| Formula | Space group | System | Functional | Remark | Result | measured |
|---|---|---|---|---|---|---|
| CdMgO₆Zn₄ | P3m1, No. 156 | - | PBE+D4 | - | calculated band gap 0.41 eV | - |
| vacancy-ordered double perovskite rubidium hexachlorotellurate(IV) | Fm3̄m, No. 225 | - | LDA | - | volume 26.8 Å³ per atom | volume = 29.66 Å³/atom (diffraction) |
| Mg4CdO5 | Immm | - | GGA-PBEsol | - | calculated band gap 2.24 eV | - |
| ZnGa2S2Se2 | Cmm2 | neutral Ga vacancy, 28-atom cell | LDA | - | calculated widest gap near the Fermi level 0.587 eV; calculated gap between filled and empty levels 0.000 eV | - |
| Bi₂S₆SbY | Cm, No. 8 | two-dimensional structure, 1 layer | vdW-DF-cx | - | cleavage energy 0.33 J/m² | - |
| Al₆O₁₂W | R3̄, No. 148 | - | GGA-PBEsol | - | calculated band gap 3.12 eV | - |
| (112̄0)-oriented ordered CdS₀.₄Se₀.₂Te₀.₄ surface | R3m, No. 160 | 6.5 Å film | SevenNet-l3i5 (machine-learned potential) | - | surface energy 0.23 J/m² | - |
| MnCoFe4O8 | F-43m | - | LDA (VWN) | - | net moment 0.86 μB per atom | Co0.5Mn0.5Fe2O4 (Fd-3m): saturation moment per atom = 0.53 μB (nanostructure, 4.2 K, VSM to 12 T) |
| (001)-oriented MoSi2-type CuHf₂ surface | I4/mmm, No. 139 | 11.2 Å film | GGA-PBEsol | doubtful: it includes the strain energy of another functional's geometry | surface energy 2.76 J/m² | - |
| PdNiSi2 | Pmn21 | (100) surface, 5.1 Å film | r2SCAN+rVV10 | - | calculated band gap 0.00 eV | - |
| Ga₄Sr | I4/mmm, No. 139 | - | GGA-PBE | - | density 5.518 g/cm³; mean distance to the nearest neighbour 2.777 Å; lattice constant a 4.510 Å; lattice constant c 10.85 Å; mean distance from Ga to its 4 nearest neighbours 2.658 Å | a = 4.447, c = 10.73 Å (120 K, diffraction) |
| wurtzite GaN | P63mc | (11-20) surface, 8.0 Å film | SevenNet-l3i5 (machine-learned potential) | - | surface energy 1.59 J/m² | - |
| hexagonal Na3Bi | P63/mmc | (0001) surface, 14.4 Å film | GGA-PBEsol | - | surface energy 0.27 J/m² | - |
| orthorhombic lithium magnesium nitride | - | neutral magnesium vacancy defect (v_Mg), 24-atom cell | PBEsol+D3(BJ) | - | net spin moment of the cell 1.972 μB; largest spin moment on one atom 0.376 μB | - |
| ordered BeTe₀.₂₅Se₀.₇₅ | P4̄3m, No. 215 | - | GLLB-SC | - | calculated band gap 3.33 eV | - |
| SnCaZn2Hf4O12 | Immm | - | GGA-PBE | doubtful: it includes the strain energy of another functional's geometry | energy of formation -2.76 eV per atom | - |